BaHo2Te4 (Pnma): calculated and measured properties

### Volume
| source | value | notes |
|---|---|---|
| experiment | 34.70 Å³/atom | diffraction |
| r2SCAN+rVV10 | 34.82 Å³/atom | calculated |